1. NbSSe (#160), two-dimensional structure, 2 layers: r2SCAN+rVV10 cleaving energy 0.39 J/m2
2. TlSe (#194), (10-10) slab, 17.9 Å film: MACE-MPA-0 (machine-learned potential) specific surface energy 0.06 J/m2
3. SnHf3O8 (#156): HSE calculated bandgap 5.48 eV
4. BiTaO4 (#141): GGA-PBE average volume per atom 16.2 Å^3/atom [expt.: BiTaO4 (Pnna): volume 13.72 Å³/atom (diffraction)]
5. BaCr2As2 (#139), (1 0 1) slab, 11.5 Å film: GGA-PBE (remark: not the ground state) calculated bandgap 0.00 eV [expt.: bulk BaCr2As2 (ThCr2Si2 type tetragonal, I4/mmm): band gap 0 eV (metallic, no gap)]
6. Ga3P2As (#156), (11-20) slab, 7.9 Å film: HSE06@PBE calculated bandgap 1.86 eV
7. Mo2Pt2SSe4Te3 (#6): rev-vdW-DF2 (remark: doubtful: the cell and its end members may not have kept one structure) alloy formation enthalpy from the Pm parent compounds Mo4SSe4Te3 and Pt4SSe4Te3 83.36 meV per atom
8. ZrMnAuIn (#99), (1 1 0) slab, 7.4 Å film: GGA-PBE DOS near E_F (about ±0.2 eV) 0.888 states/eV per atom, near-E_F spin polarization -32.20 %, largest local spin magnetic moment μ_spin 3.698 Bohr magnetons
9. In2GaSb3 (#119), (1 0 0) slab, 6.8 Å film: GGA-PBEsol specific surface energy 0.51 J/m2
10. Na5LiCl4Br2 (C2): GGA-PBEsol average high-frequency dielectric constant 2.761, directionally averaged long-wavelength refractive index 1.661
11. TaSTe (I-4m2): GGA-PBEsol average volume per atom 23.7 Å^3/atom
12. Mo2C (#164): GGA-PBE lattice parameter a 3.058 Å, lattice constant c 4.654 Å, ρ 8.982 g/cm³, average nearest-neighbour interatomic distance 2.115 Å, minimum distance between any two atoms 2.115 Å [expt.: a = 3.002, c = 4.729 Å (Mo2C type, pseudohexagonal), density 9.06 g/cm³ (Mo2C type, hexagonal, x-ray)]
13. CdSnGe2Te2 (R3m), neutral Sn-on-Te antisite (next to 3 Cd), 24-atom cell: rev-vdW-DF2 DOS near E_F (about ±0.4 eV) 0.271 states/eV per atom
14. half-Heusler ScPdSb (F-43m), Ti substituting for Sc, 1 in 8: GGA-PBEsol (remark: doubtful) cell spin magnetic moment 0.315 Bohr magnetons, largest local spin magnetic moment μ_spin 0.134 Bohr magnetons
15. zincite (ZnO): PBE+D3(BJ) calculated bandgap 0.73 eV [expt.: band gap 3.37 eV (powder, 10 K, photoluminescence)]
16. MgCdZn2O4 (#38), (0 1 0) slab, 4.0 Å film: r²SCAN specific surface energy 2.85 J/m2
17. hexagonal GaTe (P63/mmc), sheet, 1 layer: DFT-LDA electron affinity 3.96 eV
18. TiVC2 (R-3m), neutral C vacancy, 28-atom cell: r²SCAN DOS near E_F (about ±0.4 eV) 0.359 states/eV per atom
19. 3R-MoTe2, two-dimensional structure, 2 layers: DFT-LDA cleaving energy 0.24 J/m2
20. ZnSe (#129), two-dimensional structure, 2 layers: PBE+D3 ionization potential 5.76 eV [expt.: ZnSe (F-43m): ionisation energy 6.82 eV (vacuum-cleaved surface)]
21. antifluorite K2S, neutral lithium interstitial defect, 24-atom cell: GGA-PBEsol (remark: doubtful) cell spin magnetic moment 0.111 Bohr magnetons, largest local spin magnetic moment μ_spin 0.001 Bohr magnetons
22. TiNbRu2 (#123), (1 1 0) slab, 6.5 Å film: DFT-LDA (remark: doubtful: it includes the strain energy of another functional's geometry) specific surface energy 2.73 J/m2
23. ZrS2 (#164): PET-OMat-S+D3(BJ) (machine-learned potential) average volume per atom 21.8 Å^3/atom
24. PbCdSeTe (#160), (11-20) slab, 6.5 Å film: WC (remark: doubtful: it includes the strain energy of another functional's geometry) specific surface energy 0.29 J/m2